Task: estimate the PET-OMat-S (machine-learned potential) result for Na$_{3}$SI (space group Pm$\bar{3}$m) (R32 phase prior to relaxation).
Answer: formation energy per atom -1.16 eV atom⁻¹

Task: estimate the RPBE result for PbGe3 (space group P-6m2).
Answer: formation energy per atom 0.17 eV atom⁻¹

Q: What does optB86b-vdW give for SnGeSi$_{5}$C$_{5}$ (space group Cm) (under biaxial strain of +2% in the (001) plane)?
A: The average DOS within approximately ±0.4 eV of the Fermi level is 0.160 states/eV per atom.

Q: What does optB88-vdW give for GePb$_{2}$O$_{6}$ (space group C222) (remark: doubtful)?
A: The hole eff. mass (directional harmonic avg.) is 5.990 mₑ.

Q: What does PET-OMat-S (machine-learned potential) give for CoP$_{6}$Te$_{2}$ (space group P$\bar{6}$2m) (remark: doubtful: it relaxed to a cell whose proportions differ from the given one's by over 8%)?
A: The volume is 21.8 Å³ per atom.

Q: What does rev-vdW-DF2 give for ordered Sc$_{0.5}$Ga$_{0.5}$N (space group R$\bar{3}$m)?
A: The volume is 10.6 Å³ per atom.

Task: estimate the DFT-PBEsol result for RuFeSi$_{2}$ (space group P4/mmm) (P = 6 GPa).
Answer: average DOS within approximately ±0.2 eV of the Fermi level 0.284 states/eV per atom and mean Fermi velocity ⟨v$_{F}$⟩ 2.905 10⁵ m/s

Q: What does DFT-PBEsol give for Mo$_{2}$Co (space group Fm$\bar{3}$m)?
A: The average DOS within approximately ±0.2 eV of the Fermi level is 1.252 states/eV per atom and the mean Fermi velocity ⟨v$_{F}$⟩ is 3.438 10⁵ m/s.

Task: estimate the rev-vdW-DF2 result for ordered GeS$_{0.25}$Se$_{0.75}$ (space group Pm).
Answer: a-axis length 4.372 Å, b 3.842 Å, c-axis length 10.93 Å, ρ$_{calc}$ 5.060 g/cc, average nearest-neighbor distance ⟨d$_{NN}$⟩ 2.541 Å and conventional unit-cell parameter β 90.33 deg

Task: estimate the DFT-PBEsol result for Cs$_{2}$Pt (space group P6$_{3}$/mmc).
Answer: c-axis length 7.679 Å and ρ$_{calc}$ 7.194 g/cc

Task: estimate the DFT-PBEsol result for natroxalate (NaCO2) (uniaxial [010] strain of -0.5%).
Answer: a-axis length 3.472 Å, b 5.237 Å, c-axis length 10.43 Å, ρ$_{calc}$ 2.349 g/cc, average nearest-neighbor distance ⟨d$_{NN}$⟩ 1.529 Å and minimum first-shell coordination distance d$_{min}$ of Na 2.321 Å
Experiment gives NaCO2 (P21/c) a = 3.479 Å (X-ray diffraction, on the paper's own axes).

Q: What does DFT-PBE give for CuPt-ordered In$_{0.5}$Ga$_{0.5}$Sb (space group R3m) (ε_[0001] = +1.2%, uniaxial)?
A: The volume is 33.5 Å³ per atom.